Crystal	Symmetry	Case	Method	Remark	Result	lab value
NdZnGa₃ (112)	I4̄m2	-	DFT (r2SCAN)	-	E_surf 0.75 J m⁻²	-
CrGeO₄	C2/m	-	r2SCAN+U, at 300 K with vibrations	-	r2SCAN+U volume at 300 K including vibrational effects 9.55 Å³ per atom	-
KBiCu₂S₃	P1̄	-	r2SCAN+rVV10	-	net magnetic moment μ 0.00 μB per atom	-
LiPtIn₄	I4/mcm	-	DFT (r2SCAN)	-	cell volume per atom 21.1 Å³ per atom	-
SrPdPb	Pnma	-	DFT (r2SCAN)	-	net magnetic moment μ 0.00 μB per atom	-
Y₅Cu₂Bi	I4/mcm	-	Ziman's formula (on r2SCAN's electron-phonon coupling, with PBEsol's spin-orbit correction)	-	(1/ρ)(dρ/dT) of the phonon-limited resistivity at 300 K in r2SCAN with any SOC correction 0.344 % per K	-
AuPb₂Sn (100)	I4̄2m	-	r2SCAN+rVV10	-	E_surf 0.61 J m⁻²	-
SrGaGe (112̄8)	P6₃/mmc	-	r2SCAN+rVV10	-	E_vac − EF 3.53 eV	-
B2 CoAl	Pm-3m	-	DFT (r2SCAN)	-	density ρ 6.27 g/cc; energy above the convex hull of competing phases -98 meV per atom; E_coh per atom 4.70 eV atom⁻¹; electronic DOS g(EF) 0.18 per eV per atom	density = 6.07 g/cm³ (pycnometric)
BiPdS	P2₁3	-	DFT (r2SCAN)	-	ratio of the second-largest to the largest principal plasma energy 1; total solar absorptance of a smooth, flat surface 49 %; visible light transmission (VLT) at 200 nm film thickness 0.00 %; localised surface plasmon Q factor (−ε1/ε2) for 555 nm light 0.00; R at 555 nm 47 %; reflectance difference between polarizations at 555 nm 0 points	-
Na₂Pd₆P (211)	Fm3̄m	-	DFT (r2SCAN)	-	E_vac − EF 4.10 eV	-
La₃Ir₂O	C2/c	-	DFT (r2SCAN)	-	density ρ 9.51 g/cc; energy above the convex hull of competing phases 104 meV per atom; E_coh per atom 6.29 eV atom⁻¹; electronic DOS g(EF) 0.42 per eV per atom	-
B2 FeCo	Pm3̄m	-	r2SCAN+rVV10	-	rigidity modulus 122 GPa; Young's modulus 305 GPa	-
MnSb₂O₆ (011̄1)	P321	-	r2SCAN+U	may be polar	E_surf 1.24 J m⁻²	-
PbSnTeSe	R3m	-	r2SCAN+rVV10	-	net magnetic moment μ 0.00 μB per atom	-
CdIn2S4	Fd-3m	-	TASK	-	calculated energy gap 2.85 eV	band gap = 2.3 eV (thiospinel, powder, UV-vis/NIR diffuse reflectance)
Na2AuSb	Cmcm	-	strained cells' stresses (r2SCAN)	-	longitudinal modulus CL as entered in AMSET 48 GPa	-
Ta₄N₅	I4/m	-	r2SCAN+rVV10	-	enthalpy of formation -1.34 eV atom⁻¹	-
Gd₄Co₃Ga₁₆	P4/mmm	-	DFT (r2SCAN)	-	net magnetic moment μ 0.00 μB per atom	-
beta-As₂Te₃	R3̄m	-	phonons at Γ and the response to a field (r2SCAN+D4)	-	effective polar-optical-phonon (POP) energy 19 meV	-
Hf₂RuAl₃ (213̄0)	P6₃/mmc	-	DFT (PBEsol)	-	E_surf 2.05 J m⁻²	-
Al2GeTe	I-42d	-	DFT (r2SCAN)	-	Debye-averaged speed of sound 3.18 km/s; maximum sound velocity over all directions 5.31 km/s; speed of the slowest acoustic mode in its slowest direction 2.37 km/s; Zac (polycrystalline) 19.8 MRayl; Cahill minimum thermal conductivity κ_min at 300 K 0.62 W/m·K	-
Na2GaAlO4	R-3m	temperature: 300, mass of: Na, mass: 107.9	Boltzmann equation in PET-MAD, on a structure that the potential relaxed and DFT didn't, with Na's mass set to 107.9	-	κC/(κP + κC) at T = 300 K (MLIP-based phonon BTE, mass substitution on one element) 2.45 %; four-phonon scattering fraction for heat-carrying phonons at 300 K (BTE, MLIP, one element's mass changed) 8.4 %; phonon MFP at 50% κL accumulation at 300 K from the MLIP-based BTE with the atomic mass of one element modified 18.3 nm; κ_lat(300 K) along the a axis from the BTE with MLIP force constants and mass substitution on one element 14.39 W/m·K; κph,b (300 K, BTE with an ML potential, modified mass for one atomic species) 14.39 W/m·K; lattice thermal conductivity along the c axis at 300 K (BTE, machine-learning potential) with the atomic mass of one element changed 7.99 W/m·K	-
hexagonal MoTe₂	-	-	G0W0 with spin-orbit coupling	-	calculated energy gap 1.05 eV	band gap = 1.0 eV (indirect, bulk)